r2SCAN gives ordered Na$_{0.5}$Li$_{0.5}$AsF$_6$ in R$\bar{3}$m (remark: doubtful) a hole mass (harmonic mean over directions) of 4.986 m_e. LDA gives ordered In$_{0.5}$Al$_{0.5}$BN$_2$ in P3m1 a theoretical band gap of 1.0 eV. HSE03 gives Pb$_6$SnTe$_7$ in R$\bar{3}$ a theoretical smallest direct gap of 0.756 eV. PBE predicts that RuIr in P-6m2 has a volume of 14 Å³ per atom. PBEsol predicts that rutile-type nickel fluoride ((001) plane strained biaxially by -2.4%) has a volume of 11 Å³ per atom. Experiment gives unstrained NiF2 (P42/mnm) a volume of 11.11 Å³/atom (diffraction). PBE gives titanium digermanide (TiGe$_2$) in Immm a volume of 16 Å³ per atom. Experiment gives TiGe2 (Fddd) a volume of 15.97 Å³/atom (diffraction). r2SCAN predicts that Ag$_3$Cu$_2$NiSn$_2$ in Pmm2 (biaxially strained by -2.25% in the (001) plane, cell otherwise fixed) (remark: doubtful) has a longest distance from Cu to its first shell of neighbours of 3.037 Å. PBE+U predicts that Sr$_2$IrMnO$_6$ in P2$_1$/c has a lattice constant a of 5.689 Å, a lattice constant b of 5.724 Å, a lattice constant c of 9.827 Å and a β of the conventional cell of 125.2 °. PBE gives VTaSe$_4$ in P$\bar{6}$m2 a magnetic moment of 0.2 μB per atom. HSE06+D3(BJ) predicts that HgSiNP in P3m1 ([11$\bar{2}$0] axis strained uniaxially by -1.5%) has a theoretical smallest direct gap of 0.838 eV. PBEsol gives trigonal tellurium in P3$_1$21 a volume of 32 Å³ per atom. Measurements on it find a volume of 34.00 Å³/atom (diffraction). PBE gives Sr$_2$FeNiO$_6$ in P4/mmm ([001]–[100] shear strain: +2.25%) (remark: doubtful) a magnetic moment of 0.4 μB per atom. Measurements on unstrained SrFe0.5Ni0.5O3 (alloy, Pm-3m) find a saturation moment per atom of 0.36 μB (5 K, SQUID magnetometry). PBE predicts that Cs$_2$BaPbCl$_6$ in P4/mmm (at 2 GPa) has a change in volume of -8.217 %. LDA predicts that diamond cubic Si in Fd-3m has a shear modulus (Hill average) of 62.92 GPa, a Young's modulus (Hill average) of 154.9 GPa, an elastic constant C11 of 159.8 GPa, an elastic constant C12 of 63.94 GPa and an elastic constant C44 of 75.49 GPa. As measured, it has a shear modulus of 66.6 GPa (isotropic aggregate from single-crystal elastic constants), a Young's modulus of 169 GPa (single crystal, bulk crystal), a C11 of 166 GPa (diamond, single crystal, pure), a C12 of 64 GPa (cubic, single crystal, 298 K) and a C44 of 80 GPa (cubic). r2SCAN predicts that EuGaO3 in C2/m (+1.6% uniaxial strain along [100]) has a largest spin moment on one atom of 5.963 μB. SevenNet-l3i5+D3(BJ) (machine-learned potential) predicts that Sr$_3$HfTiO$_7$ in I4mm ((001) plane strained biaxially by +2.4%) has a volume of 14 Å³ per atom. PBEsol gives HgInAlTe$_4$ in I$\bar{4}$ ([110] axis strained uniaxially by -1.2%) a volume of 32 Å³ per atom. PBE predicts that a two-dimensional structure of platinum diselenide (PtSe$_2$) has an ionization energy of 5.8 eV. rSCAN gives Ca$_3$Ag$_3$SbPAs in P$\bar{6}$ ((0001) plane strained biaxially by +1%) a volume of 22 Å³ per atom. SevenNet-0 (machine-learned potential) predicts that MnFePtNi$_9$ in Amm2 has a formation energy of 0.0 eV per atom. PET-MAD-S 1.6+D3(BJ) (machine-learned potential) predicts that LiGaAsCl in I2$_1$2$_1$2$_1$ has a volume of 22 Å³ per atom. r2SCAN predicts that Sr$_2$MnSi$_2$O$_8$ in P4bm has a magnetic moment of 0.2 μB per atom. TPSS predicts that ZrNbF6 in Fm-3m has a density of states within about 0.2 eV of the Fermi level of 1.087 states/eV per atom. PBE predicts that Zn7S2Se5 in R3m has a volume of 23 Å³ per atom.